First-principles data

Crystal	Space group	System	Method	Remark	Result	lab value
SrFe2P2	I4/mmm	-	rSCAN	-	DOS within ~0.2 eV of EF 0.465 states/eV per atom	-
tetragonal Sr2PbTiO6	P4/mmm	-	DFT (PBE)	-	average volume per atom 14.0 Å³/atom	-
Zn2Ga3AlO8	R-3m	+0.75% biaxial strain in the (0001) plane	PBE0@PBE	-	theoretical Eg (direct) 5.348 eV	-
tetragonal WMo	I4_1/amd	-	EAM (force field)	-	total-energy difference E − E(ordered Cmmm) 0.018 meV/atom	-
monoclinic CuCr2O3	C2/m	on the lattice of CuNi2O3	DFT (PBEsol)	-	average nearest-neighbor distance ⟨dNN⟩ 1.986 angstrom; Cr-site bond length averaged over the 6 nearest neighbours 2.035 angstrom	-
K2TaNbO6	Fm-3m	-	DFT (r2SCAN)	-	theoretical Eg (direct) 2.216 eV	-
Ge2InTaO6	P4/mmm	-	r2SCAN+rVV10	without LO-TO splitting	highest optical phonon frequency at Γ 832 cm-1	-
trigonal Y2O2Se	P-3m1	-	HSE06@PBE	-	theoretical energy band gap 3.20 eV	-
monoclinic V3Hf2Ta3C8	Pm	+3% biaxial strain in the (100) plane	DFT (PBEsol)	-	DOS within ~0.4 eV of EF 0.489 states/eV per atom; E_strain 37.68 meV/atom; half-trace of the in-plane stress tensor (compression negative) 17.70 GPa	-
IrCo3	P-6m2	-	DFT (PBEsol)	-	average volume per atom 11.6 Å³/atom	-
In6AlGaS8	Amm2	+2.4% biaxial strain in the (010) plane	DFT (PBE)	-	average volume per atom 27.9 Å³/atom	-
rock-salt TbSe	Fm-3m	-	TPSS	-	theoretical energy band gap 0.00 eV	-
trigonal Zn6SSe3Te2	P3m1	-	DFT (PBE)	without LO-TO splitting	highest optical phonon frequency at Γ 300 cm-1	-
monoclinic Ga2PAs	Cm	-	DFT (r2SCAN)	-	heat of formation -0.48 eV atom⁻¹	-
α-CaF2	-	-	r2SCAN+D3(BJ)	-	average volume per atom 13.3 Å³/atom	volume = 13.59 Å³/atom (298 K, diffraction)
Ba2ZnBi2	Ibam	+1.5% biaxial strain in the (010) plane	DFT (PBE)	-	cell parameter a 7.491 angstrom; b lattice parameter 14.43 angstrom; length of lattice vector c 7.303 angstrom; ρ_calc 6.378 g cm⁻³; average nearest-neighbor distance ⟨dNN⟩ 3.120 angstrom; shortest Zn–neighbor distance in the first coordination shell 2.909 angstrom	Ba2ZnBi2 (Ibam): a = 7.28, b = 14.325, c = 7.089 Å (200 K, diffraction, on the paper's own axes)